DFT results

r2SCAN+rVV10 run on W2Se3Te (P-3m1, No. 164), +3.6% shear, axes [1-100] and [11-20] finished: calculated minimum direct energy gap = 1.341 eV
PBE+U run on Gd4Ir9Si5 (R-3m, No. 166) finished: maximum site-projected spin moment = 6.900 Bohr magnetons
PBEsol run on InB3Al2N6 (Cm, No. 8) finished: avg. NN distance at the B site (4 neighbors) = 1.702 Å
PBE0@PBE run on Ga2AlN3 (P3m1, No. 156) finished: calculated minimum direct energy gap = 4.294 eV [measured: Ga2AlN3 (alloy, P63mc): band gap 4.09 eV (film, photoluminescence peak)]
r2SCAN+SOC run on AlSb (F-43m, No. 216), biaxial ε∥ = +1%, (111) plane finished: volume per atom = 30 Å3/atom [measured: unstrained AlSb (F-43m): volume 28.86 Å³/atom (diffraction)]
rev-vdW-DF2 run on B2NP (P-6m2, No. 187) finished: min. optical phonon freq. at Γ (imag. as negative) = -206.5 cm^-1
PBE+D3 run on InGaSSe (R3m, No. 160), biaxial ε∥ = -1.6%, (0001) plane finished: energy difference ΔE with respect to the unstrained lattice = 4.271 meV per atom, avg. in-plane stress (+ = tension) = -1.700 GPa
r2SCAN run on In2ScAlO6 (P-6m2) finished: G_VRH = 75.82 GPa, aggregate Young's modulus Y (VRH) = 200.3 GPa, elastic stiffness coefficient c11 = 286.1 GPa, elastic stiffness coefficient c12 = 168.3 GPa, elastic stiffness coefficient c13 = 119.9 GPa
LDA run on AgZr2 (I4/mmm, No. 139) finished: heat of formation = -0.1 eV per atom
PBEsol run on Co3Pd (P4/mmm, No. 123) finished: magnetic moment per atom = 1.3 Bohr magnetons per atom
LDA run on beta-GaS (P6_3/mmc, No. 194), biaxial ε∥ = +4.5%, (0001) plane finished: min. optical phonon freq. at Γ (imag. as negative) = 20.94 cm^-1
LDA run on GaAlN2 (P3m1), -2.25% uniaxial strain along [11-20], other dimensions held finished: energy difference ΔE with respect to the unstrained lattice = 6.806 meV per atom, uniaxial stress (tension positive) = -9.006 GPa
HSE06 run on Mg2ZnO3 (I4/mmm), +1.5% biaxial strain in the (001) plane, other dimensions held finished: calculated band gap Eg = 4.1 eV
PBE+D2 run on Na2HCl (R-3m, No. 166), biaxial ε∥ = +1%, (0001) plane finished: energy difference ΔE with respect to the unstrained lattice = 0.567 meV per atom, avg. in-plane stress (+ = tension) = 0.501 GPa
r2SCAN run on L12 NiAu3 (Pm-3m) finished: ⟨vF⟩ = 4.825 10⁵ m/s
MACE-MPA-0 (machine-learned potential) run on full-Heusler TaFe2Al (Fm-3m, No. 225) finished: incompressibility = 253 GPa
PET-OMat-S (machine-learned potential) run on Nb2VN3 (Pmn2_1, No. 31) finished: heat of formation = -1.1 eV per atom
LDA run on YScGaN3 (Imm2), on the lattice of YScInN3 finished: orientationally averaged effective hole mass (harmonic average) = 0.566 m0
r2SCAN run on Ag (Fm-3m) finished: density of electronic states g(E) within roughly 0.2 eV on either side of the Fermi level = 0.258 states/eV per atom, ⟨vF⟩ = 14.71 10⁵ m/s, intraband plasma frequency ωp (isotropic average) = 9.319 eV, direction-averaged ρλ = 8.517 10⁻¹⁶ Ω m² [measured: plasma energy 8.81 eV]
PBEsol run on GaSbTe3, free-standing 2D crystal finished: density of electronic states g(E) within roughly 0.2 eV on either side of the Fermi level = 0.351 states/eV per atom
PBE+D3(BJ) run on Hf2TiSnS8 (Cm, No. 8), +3% equibiaxial strain in (100), other strain components zero finished: effective mass of electrons = 0.58 m0
WC run on NbMoN2 (P-6m2, No. 187) (remark: doubtful: it includes the strain energy of another functional's geometry) finished: heat of formation = -1.0 eV per atom
HSE06@PBE run on SnMgS2 (P4mm) finished: calculated band gap Eg = 1.2 eV
PBE run on cubic HgF2, keeping the CdF2 lattice finished: mean nearest-neighbour distance = 2.377 Å, avg. NN distance at the Hg site (8 neighbors) = 2.377 Å
SevenNet-0 (machine-learned potential) run on Ag2ZnSnTe4 (Ama2) finished: heat of formation = -0.2 eV per atom
MACE-MPA-0 (machine-learned potential) run on MgZnSe2 (R3m, No. 160) finished: elastic stiffness coefficient c44 = 17.65 GPa
r2SCAN run on Be2Ir4GaAl (R-3m), -0.8% biaxial strain in the (0001) plane finished: density of electronic states g(E) within roughly 0.2 eV on either side of the Fermi level = 0.219 states/eV per atom, energy difference ΔE with respect to the unstrained lattice = 2.246 meV per atom, avg. in-plane stress (+ = tension) = -3.558 GPa
HSE06 run on Ba2TiMnO6 (P4/mmm), on the lattice of Ba2ZrMnO6 finished: calculated band gap Eg = 0.0 eV
LDA run on NiCl2 (P4_2nm, No. 102) finished: magnetic moment per atom = 0.0 Bohr magnetons per atom
rSCAN run on AgBSi (P6_3/mmc, No. 194) finished: density of electronic states g(E) within roughly 0.2 eV on either side of the Fermi level = 0.138 states/eV per atom
PET-OMAD-S (machine-learned potential) run on PbTiO3 (R3m, No. 160) finished: volume per atom = 12 Å3/atom [measured: PbTiO3 (P4mm): volume 12.63 Å³/atom (diffraction)]
MACE-MPA-0 (machine-learned potential) run on SrPbTi2O6 (Imm2, No. 44), +3% axial strain along [001] at fixed cross-section finished: Γ-point frequency of the computational cell's topmost phonon branch = 781.0 cm^-1, energy difference ΔE with respect to the unstrained lattice = 5.328 meV per atom, uniaxial stress (tension positive) = 4.118 GPa